Computed values

Task: estimate the evGW0@r²SCAN result for Al$_2$In$_2$AsSb$_3$ in Pmm2 (in the In$_2$Ga$_2$AsSb$_3$ lattice).
Answer: calculated band-gap energy 1.13 eV

Task: estimate the vdW-DF3-opt1 result for Cd$_3$MgS$_2$Te$_2$ in Cm.
Answer: average volume per atom 28.6 Å³/atom

Task: estimate the LDA result for W$_2$TaTi$_2$N$_5$ in P3m1.
Answer: formation enthalpy -1.33 eV per atom

Task: estimate the r2SCAN result for In$_4$Ni$_3$Co in Im-3m.
Answer: D(E) averaged from about 0.2 eV below to about 0.2 eV above E$_F$ 0.338 states/eV per atom, spin polarization around the Fermi energy -5.63 % and highest spin moment of any atom 1.539 μ_B

Q: What does rev-vdW-DF2 give for Pt3Zn in P4/mmm?
A: The formation enthalpy is -0.27 eV per atom.

Q: What does r2SCAN give for InGa3P2Sb2 in R3m?
A: The average volume per atom is 25.8 Å³/atom.

Task: estimate the CAM-B3LYP result for ZnHgCdSe$_3$ in Cc (remark: doubtful: it includes the strain energy of another functional's geometry).
Answer: enthalpy of mixing ΔH$_{mix}$ from the Imm2 end members Cd$_2$ZnSe$_3$ and Hg$_2$ZnSe$_3$ 0.343 meV/atom

Task: estimate the PBEsol result for CmNi$_2$ in Fd-3m (remark: not the ground state).
Answer: D(E) averaged from about 0.2 eV below to about 0.2 eV above E$_F$ 0.433 states/eV per atom, spin polarization around the Fermi energy -13.75 %, Hill shear modulus 52.56 GPa, E$_{Hill}$ 140.1 GPa, c$_{11}$ 193.0 GPa and c$_{12}$ 112.5 GPa

Q: What does WC give for Sr2PbS3 in P-3m1?
A: The formation enthalpy is -1.66 eV per atom.

Task: estimate the PBEsol result for AlPd$_2$Mg$_2$ in Immm (uniaxially strained by +1.5% along [001], zero transverse strain).
Answer: D(E) averaged from about 0.2 eV below to about 0.2 eV above E$_F$ 0.380 states/eV per atom, energy relative to the unstrained structure 1.230 meV/atom and applied uniaxial stress (σ > 0 for tension) 1.562 GPa

As measured, ScKS2 (R-3m) has a volume of 22.76 Å³/atom (292 K, diffraction).
Task: estimate the PET-MAD-S 1.6+D3(BJ) (machine-learned potential) result for ScKS$_2$ in P-3m1.
Answer: average volume per atom 22.8 Å³/atom

Task: estimate the LDA result for SnGeO$_2$ in Pc.
Answer: average volume per atom 16.0 Å³/atom

Task: estimate the RS-DDH result for AlB7N8 in P3m1 (-0.5% biaxial strain in the (0001) plane).
Answer: calculated minimum direct band gap 6.388 eV

Task: estimate the PBEsol+DMFT result for Ag$_2$PdBr$_6$ in P-31m.
Answer: calculated band-gap energy 0.00 eV

Task: estimate the PBEsol result for B$_3$PAsSb in P3m1 (biaxially strained by -0.75% in the (0001) plane) (remark: without LO-TO splitting).
Answer: maximum zone-center phonon frequency (no LO-TO splitting) 781 1/cm

Task: estimate the PBEsol result for CdPt$_4$Ba in F-43m (biaxially strained by +1% in the (001) plane).
Answer: D(E) averaged from about 0.2 eV below to about 0.2 eV above E$_F$ 0.747 states/eV per atom, energy relative to the unstrained structure 2.175 meV/atom and direction-averaged in-plane stress σ$_{ip}$ (positive for tension) 1.785 GPa